DFT results

## Sr2HfZrN4 (space group R-3m, rhombohedral)
HSE06 results
cell volume per atom: 14.3 A^3/atom

## ErHg2In (space group Fm-3m, cubic)
LDA results
cell volume per atom: 21.7 A^3/atom

## 2H-zinc selenide
r²SCAN+rVV10 results
cell volume per atom: 22.5 A^3/atom
experiment: volume = 22.39 Å³/atom (diffraction)

## CaB6O4N4 (space group C2/c, monoclinic)
HSE06 results
cell volume per atom: 10.1 A^3/atom